Formula & Space group & Case & Functional & Atomic volume [Å³ per atom] & experiment \\
\hline
Ge2N2O & Cmc21 & uniaxial strain ∥ [010]: +1% & PET-OMat-S (machine-learned potential) & 14.3 & unstrained Ge2N2O (Cmc21): volume = 13.68 Å³/atom (diffraction) \\